Computed values

When WZ AlAs (-3.6% uniaxial strain along [11-20]) is calculated with GFN1-xTB (tight binding), the average volume per atom is 21.3 Å³ per atom. In the lab, unstrained AlAs (F-43m) shows a volume of 22.67 Å³/atom (diffraction).
When SrCaO<sub>2</sub> (P-6m2, #187) is calculated with PBE, the average volume per atom is 15.8 Å³ per atom.